DFT results

WC gives LiBa2ReO6 in Fm-3m, No. 225 (in the unit cell of LiSr2ReO6) a theoretical smallest direct gap of 2.062 eV.
DFT (LDA) gives cubic ZrO2 in Fm-3m a theoretical smallest direct gap of 3.774 eV. When ZrO2 (monoclinic, P21/c) is measured, the smallest direct gap is 5.3 eV (electron energy loss spectroscopy).
HSE06@PBE predicts that ZrSi3O8 in P3, No. 143 (+1.6% axial strain in the [0001] direction) has a theoretical smallest direct gap of 6.702 eV.
HSE06@PBE predicts that RbLiTa2O6 in Fm-3m, No. 225 has a theoretical smallest direct gap of 3.991 eV.
HSE06@PBE predicts that K2Zn3P2Br2 in Ima2, No. 46 (strained +4.5% in shear between [001] and [100]) has a theoretical smallest direct gap of 3.059 eV.
HSEsol gives YScTa2O8 in P2, No. 3 ((001) in-plane biaxial strain of +1.6%, no out-of-plane cell relaxation) a theoretical smallest direct gap of 5.663 eV.
PBE0 predicts that PbFCl-type BaFBr has a theoretical smallest direct gap of 6.764 eV. Measurements on it find a band gap of 8.3 eV (excitation spectrum threshold).
PW91 gives HgCd3S3Se in P3m1, No. 156 (remark: doubtful: the gap is so narrow that the bands may be crossed or inverted) a theoretical smallest direct gap of 0.105 eV.
PBE0@PBE gives Y2Bi2Se3Te3 in Cm, No. 8 ((100) in-plane biaxial strain of -4.5%, no out-of-plane cell relaxation) a theoretical smallest direct gap of 1.905 eV.
DFT (r2SCAN) gives tetragonal Ruddlesden-Popper Sr3Hf2O7 a theoretical smallest direct gap of 4.414 eV.
GLLB-SC gives GaAlO3 in R3c, No. 161 (under biaxial strain of +2.4% in the (0001) plane) a theoretical smallest direct gap of 5.832 eV. When GaAlO3 (alloy, R-3c) is measured, the band gap is 6.45 eV (film, XPS energy-loss onset).
DFT-PBEsol gives AlHf2VO8 in I-4, No. 82 (under biaxial strain of +3.6% in the (001) plane) a theoretical smallest direct gap of 1.611 eV.